Simulation summary

| crystal | symmetry | case | functional | remark | result | expt. |
|---|---|---|---|---|---|---|
| Cs2ClBr | P4/mmm | biaxially strained by +3.6% in the (001) plane | PBE+D3(BJ) | - | cell volume per atom 39.8 Å3/atom | - |
| HfZrN2I2 | - | nanosheet | DFT (PBEsol) | doubtful | ionisation energy 4.84 eV | - |
| CdZnS2 | R3m | -0.8% uniaxial strain along [0001] | HSE06@PBE | - | calculated Eg (direct) 2.340 eV | - |
| gallium antimonide (GaSb) | P4/mmm | P = 6 GPa | DFT (PBEsol) | - | density of states within about 0.2 eV of the Fermi energy 0.450 states/eV per atom | - |
| silver orthovanadate (Ag3VO4) | P-1 | - | DFT (r2SCAN) | - | hole effective mass (harmonic mean over directions) 1.245 mₑ | - |
| SnSi4C5 | Imm2 | biaxially strained by -3% in the (001) plane | PET-OMAD-S (machine-learned potential) | - | E(ε) − E(0) 24.22 meV/atom; average in-plane normal stress (+ tensile, − compressive) -12.04 GPa | - |
| InSc3N4 | Cmmm | - | DFT (PBE) | - | VRH shear modulus G 126.5 GPa; VRH Young's modulus 310.2 GPa; Poisson's ratio (Voigt–Reuss–Hill average) 0.226; vL (polycrystal) 8.179 km/s; polycrystalline shear wave velocity 4.865 km/s | - |
| ScAl3O6 | R3 | - | DFT (LDA) | - | conduction-band effective mass 2.47 mₑ | - |
| germanium monosulfide (GeS) | R3m | - | optB88-vdW | - | cell volume per atom 21.8 Å3/atom | GeS (Pnma): volume = 20.48 Å³/atom (diffraction) |
| CdGePSb | R3m | - | PET-OMAD-S (machine-learned potential) | without LO-TO splitting | highest phonon wavenumber at q = 0 (without LO–TO splitting) 291 cm-1 | - |
| L12 MnPt3 | Pm-3m | P = 12 GPa | DFT (LDA) | - | density of states within about 0.2 eV of the Fermi energy 0.896 states/eV per atom; ⟨vF⟩ 3.837 10⁵ m/s; electron spin polarization in an energy window around EF 42.39 %; maximum site-projected spin moment 3.356 μ_B | MnPt3 (Cu3Au type, Pm-3m) at ambient pressure: ordered moment = 3.64 μB (for Mn, ordered state) |
| GaAl | Pm-3m | - | PBE+D3(BJ) | - | density of states within about 0.2 eV of the Fermi energy 0.423 states/eV per atom; relative total energy (Aem2 phase taken as zero) -13.17 meV/atom | - |
| TaNbMo3Mn | R3m | - | DFT (PBE) | - | cell volume per atom 16.3 Å3/atom | - |
| Ga3AlO6 | R3 | - | DFT (PBEsol) | - | cell volume per atom 9.4 Å3/atom | - |
| CrCoNi2B4 | Pm | -0.75% biaxial strain in the (001) plane | MACE-MPA-0 (machine-learned potential) | - | cell volume per atom 8.0 Å3/atom | - |
| PbSiGe2 | Pmm2 | +0.8% [100] uniaxial strain | DFT (PBEsol) | - | unit-cell edge length a 4.183 angstrom; unit-cell edge length b 4.186 angstrom; unit-cell parameter c 5.966 angstrom; density ρ 6.050 g/cc; mean distance to the closest neighbouring atom 2.521 angstrom; shortest Si nearest-neighbour distance 2.471 angstrom | - |
| VMnAl2B2 | Amm2 | under biaxial strain of +2% in the (001) plane, other dimensions fixed | DFT (PBEsol) | - | mean distance to the closest neighbouring atom 2.055 angstrom; shortest B nearest-neighbour distance 1.743 angstrom; maximum first-shell B–neighbour separation r_max 1.743 angstrom | - |
| SnSSe | - | nanosheet | DFT (r2SCAN) | - | ΔEf -0.45 eV atom⁻¹ | - |
| LaAg5 | P6/mmm | - | rSCAN | - | total density of states (TDOS) at EF 0.496 states/eV per atom | - |
| Mg3ZnO4 | Cmmm | - | WC | doubtful: it includes the strain energy of another functional's geometry | relative total energy (R-3m phase taken as zero) -3.02 meV/atom | - |
| rock-salt RbCl | Fm-3m | -1.5% biaxial strain in the (001) plane | PET-MAD-S 1.6 (machine-learned potential) | - | cell volume per atom 35.2 Å3/atom | unstrained RbCl (Fm-3m): volume = 35.63 Å³/atom (diffraction) |
| Ba6TiSiO10 | I-42m | - | DFT (PBEsol) | - | density ρ 5.745 g/cc; mean distance to the closest neighbouring atom 2.157 angstrom; unit-cell edge length a 7.281 angstrom; unit-cell parameter c 11.56 angstrom; mean Ti-site bond distance (CN = 4) 1.804 angstrom | - |
| Sr2SnNbO6 | P4/mmm | - | DFT (PBEsol) | - | density ρ 5.982 g/cc; mean distance to the closest neighbouring atom 2.186 angstrom; unit-cell edge length a 4.051 angstrom; unit-cell parameter c 8.167 angstrom; mean Sn-site bond distance (CN = 6) 2.045 angstrom | - |
| W2MoO9 | Cmmm | biaxially strained by +1.2% in the (001) plane | HSE06@PBE | - | calculated Eg (direct) 2.510 eV | - |